First-principles data

- LiRuBr4 in I-4: r2SCAN E_f -0.68 eV per atom
- Pb6CdSTe6 in R3m: GFN1-xTB (tight binding) C44 45.98 GPa, VRH Poisson's ratio 0.326, longitudinal sound speed in the polycrystalline material 3.434 km s⁻¹, S-wave velocity of the polycrystalline material 1.744 km s⁻¹, Debye characteristic temperature from elastic data 189.5 K
- Li3SbSe4 in P-43m: r2SCAN mass density 3.003 g/cm^3, mean NN distance 2.547 Å, unit-cell parameter a 6.329 Å, ⟨d⟩ from the Sb site to its 4 NNs 2.477 Å
- SnSi4O9 in C2: mBJ theoretical energy band gap 4.49 eV
- Cs3La3TeS5 in Cm: TM energy of mixing ΔE_mix (reference states: CsLaTe2 and CsLaS2, both in space group R3m) 13.99 meV/atom
- Ga2AlNAs2 in I-4m2: PET-OMat-S (machine-learned potential) bulk modulus B_0 82 GPa
- Sn2Si3 in Imm2: SOGGA11 E_f 0.14 eV per atom
- RuPdInGa in Pmmm: PBEsol VRH Poisson's ratio 0.350, longitudinal sound speed in the polycrystalline material 4.885 km s⁻¹, S-wave velocity of the polycrystalline material 2.347 km s⁻¹, Debye characteristic temperature from elastic data 316.9 K
- Ba5Ta4O15 in P-3m1, +1.6% uniaxial strain along [1-100]: PET-OMat-S (machine-learned potential) (remark: without LO-TO splitting) highest optical phonon frequency at Γ 828 cm-1
- V2B3 in Cmcm: r2SCAN unit-cell parameter a 3.022 Å, b lattice parameter 18.34 Å, lattice constant c 2.970 Å, mass density 5.421 g/cm^3, mean NN distance 1.938 Å, shortest bond length from V to its first coordination sphere 2.202 Å [measured: a = 3.06, b = 18.429, c = 2.984 Å (diffraction, on the paper's own axes)]
- BaCa4Te5 in C2/m, -1.5% isotropic strain within the (001) plane: r2SCAN (remark: without LO-TO splitting) highest optical phonon frequency at Γ 201 cm-1
- D019 MoIr3: PBEsol bulk resistivity at room temperature 13.6 micro-ohm cm
- MgZr2Rh3 in P4/mmm, fixed MgTi2Rh3 cell: r2SCAN ρ × λ parallel to the c axis 11.12 10⁻¹⁶ Ω m²
- L12 titanium trialuminide, +0.5% isotropic strain within the (001) plane: HSE03 density of electronic states g(E) within roughly 0.2 eV on either side of the Fermi level 0.523 states/eV per atom, average electron speed at the Fermi level 5.572 10⁵ m/s, elastic strain energy 0.476 meV/atom, average in-plane stress (σ_xx + σ_yy)/2 (tensile > 0) 1.062 GPa
- rhombohedral tetraaluminium tricarbide, +3.38% [1-100]/[0001] shear strain: mBEEF elastic strain energy 4.835 meV/atom, tangential stress 4.060 GPa
- Be2Cd2Se3Te in Pm: r2SCAN (remark: without LO-TO splitting) highest optical phonon frequency at Γ 486 cm-1